DFT results

In the lab, CaCO3 (R-3c) shows a C33 of 80.1 GPa (calcite, single crystal, 298 K), a C44 of 34.1 GPa (Brillouin spectroscopy) and a C66 of 46 GPa (Brillouin scattering). When calcite CaCO3 (R-3c) is calculated with r2SCAN+D3, the elastic constant C33 is 90.9 GPa, the elastic constant C44 is 36.9 GPa and the elastic constant C66 is 47.5 GPa.

Experiment gives SrBi2Nb2O9 (Cmc21) a band gap of 3.43 eV (powder, UV-visible absorption edge). When SrBi2Nb2O9 (Cmc21) (on the r2SCAN structure) is calculated with HISS, the calculated band gap is 4.2 eV.

As measured, Cs2HgSn3S8 (P212121) has a band gap of 2.72 eV (orthorhombic). We ran DD-r2SCANH with spin-orbit coupling on Cs2HgSn3S8 (P212121) (on the r2SCAN+rVV10 structure) and found that its calculated band gap is 3.3 eV.

We ran PBE0 on cubic Sr2AlNbO6 (Fm-3m) and found that its energy of formation is -3.1 eV/atom.